Calculated properties

antiperovskite Sc$_3$AlC; DFT (PBE) (remark: without LO-TO splitting); highest phonon wavenumber at q = 0 (without LO–TO splitting): 450 cm-1
ZrMoN2 (P-6m2), +1% biaxial strain in the (0001) plane; PET-OMAD-S (machine-learned potential) (remark: without LO-TO splitting); highest phonon wavenumber at q = 0 (without LO–TO splitting): 581 cm-1
Au$_3$La (Fm$\bar{3}$m, cubic); PET-MAD-S 1.6 (machine-learned potential) (remark: without LO-TO splitting); highest phonon wavenumber at q = 0 (without LO–TO splitting): 116 cm-1
Ag$_3$Bi (Pm$\bar{3}$m, cubic); SevenNet-l3i5 (machine-learned potential) (remark: without LO-TO splitting); highest phonon wavenumber at q = 0 (without LO–TO splitting): 94 cm-1
δ′-LiAl3 (Pm-3m), -0.75% uniaxial strain along [111]; DFT-LDA (remark: without LO-TO splitting); highest phonon wavenumber at q = 0 (without LO–TO splitting): 388 cm-1
Zn$_8$S$_5$Se$_3$ (P3m1, trigonal); Stillinger-Weber (force field) (remark: without LO-TO splitting); highest phonon wavenumber at q = 0 (without LO–TO splitting): 463 cm-1
TaSe$_2$, nanosheet, biaxial in-plane strain ε = +1%; DFT (PBE) (remark: without LO-TO splitting); highest phonon wavenumber at q = 0 (without LO–TO splitting): 242 cm-1
PbSnF2Br2 (P4mm); PET-MAD-S 1.6 (machine-learned potential) (remark: without LO-TO splitting); highest phonon wavenumber at q = 0 (without LO–TO splitting): 267 cm-1
ScTaC$_2$ (R$\bar{3}$m, rhombohedral); SevenNet-0 (machine-learned potential) (remark: without LO-TO splitting); highest phonon wavenumber at q = 0 (without LO–TO splitting): 715 cm-1
MgZn$_6$O$_7$ (Cm, monoclinic); SevenNet-0 (machine-learned potential) (remark: without LO-TO splitting); highest phonon wavenumber at q = 0 (without LO–TO splitting): 558 cm-1
NbO2 (R-3m); r2SCAN+rVV10 (remark: without LO-TO splitting); highest phonon wavenumber at q = 0 (without LO–TO splitting): 552 cm-1
cubic As1 Cs2 Cu1 I6 (Fm-3m, no. 225); DFT (PBE) (remark: without LO-TO splitting); highest phonon wavenumber at q = 0 (without LO–TO splitting): 126 cm-1
In$_2$Ga$_2$SSe$_3$ (P3m1, trigonal), +1% equibiaxial strain in (0001); PBE+D3(BJ) (remark: without LO-TO splitting); highest phonon wavenumber at q = 0 (without LO–TO splitting): 282 cm-1
L10 NiFe, at 15 GPa; EAM (force field) (remark: without LO-TO splitting); highest phonon wavenumber at q = 0 (without LO–TO splitting): 579 cm-1
xenotime YPO$_4$, keeping the LuPO$_4$ lattice; DFT (PBEsol) (remark: without LO-TO splitting); highest phonon wavenumber at q = 0 (without LO–TO splitting): 1061 cm-1; vs expt.: unstrained YPO4 (I41/amd): highest zone-centre phonon 1058 cm⁻¹ (Raman)
CrMoN2 (P4/mmm); DFT (PBEsol) (remark: without LO-TO splitting); highest phonon wavenumber at q = 0 (without LO–TO splitting): 511 cm-1
MgSiN2 (P3m1), at 12 GPa; PW91 (remark: without LO-TO splitting); highest phonon wavenumber at q = 0 (without LO–TO splitting): 1074 cm-1; vs expt.: MgSiN2 (wurtzite-derived orthorhombic, Pna21) at ambient pressure: highest zone-centre phonon 1026 cm⁻¹ (powder, Raman)
Ni2PCl (P-4m2), +3% biaxial strain in the (001) plane; WC (remark: without LO-TO splitting); highest phonon wavenumber at q = 0 (without LO–TO splitting): 497 cm-1
Ga$_2$AlAs$_3$ (Imm2, orthorhombic), -1.6% equibiaxial strain in (001); DFT (PBEsol) (remark: without LO-TO splitting); highest phonon wavenumber at q = 0 (without LO–TO splitting): 366 cm-1
K2SnO2 (Immm); AM05 (remark: without LO-TO splitting); highest phonon wavenumber at q = 0 (without LO–TO splitting): 333 cm-1
CoPdNi2Si8 (Cm); MACE-MPA-0 (machine-learned potential) (remark: without LO-TO splitting); highest phonon wavenumber at q = 0 (without LO–TO splitting): 342 cm-1
TaAs (I4$_1$md, tetragonal); DFT-LDA (remark: without LO-TO splitting); highest phonon wavenumber at q = 0 (without LO–TO splitting): 263 cm-1; vs expt.: highest zone-centre phonon 260.9 cm⁻¹ (non-centrosymmetric body-centred tetragonal, single crystal, 300 K, polarized Raman scattering)
NiAs-type NiTe, -0.5% equibiaxial strain in (0001); DFT (PBEsol) (remark: without LO-TO splitting); highest phonon wavenumber at q = 0 (without LO–TO splitting): 212 cm-1
B2 NiSi (Pm$\bar{3}$m, cubic); SevenNet-l3i5 (machine-learned potential) (remark: without LO-TO splitting); highest phonon wavenumber at q = 0 (without LO–TO splitting): 199 cm-1; vs expt.: NiSi (Pnma): highest zone-centre phonon 398 cm⁻¹ (film, Raman scattering at room temperature)
SnGe$_2$SiO$_8$ (Imm2, orthorhombic); rigid-ion Morse (force field) (remark: without LO-TO splitting); highest phonon wavenumber at q = 0 (without LO–TO splitting): 998 cm-1
TiN; PET-OMat-S (machine-learned potential) (remark: without LO-TO splitting); highest phonon wavenumber at q = 0 (without LO–TO splitting): 487 cm-1
VZr2CN2 (I4mm); MACE-MPA-0 (machine-learned potential) (remark: without LO-TO splitting); highest phonon wavenumber at q = 0 (without LO–TO splitting): 616 cm-1
Nb$_2$CPb (P6$_3$/mmc, hexagonal); DFT (r2SCAN) (remark: without LO-TO splitting); highest phonon wavenumber at q = 0 (without LO–TO splitting): 618 cm-1
Cr2MnAs3 (P-3m1); SevenNet-0 (machine-learned potential) (remark: without LO-TO splitting); highest phonon wavenumber at q = 0 (without LO–TO splitting): 234 cm-1
MnGeO3 (R3c); rigid-ion Morse (force field) (remark: not the ground state; doubtful; without LO-TO splitting); highest phonon wavenumber at q = 0 (without LO–TO splitting): 939 cm-1
BP (P$\bar{6}$m2, hexagonal), +1% equibiaxial strain in (0001); DFT-LDA (remark: without LO-TO splitting); highest phonon wavenumber at q = 0 (without LO–TO splitting): 956 cm-1; vs expt.: unstrained BP (zinc blende, F-43m): highest zone-centre phonon 794 cm⁻¹ (300 K, Raman scattering)
PbFCl-type CaHBr, +2% equibiaxial strain in (001); PBE+D3(BJ) (remark: without LO-TO splitting); highest phonon wavenumber at q = 0 (without LO–TO splitting): 996 cm-1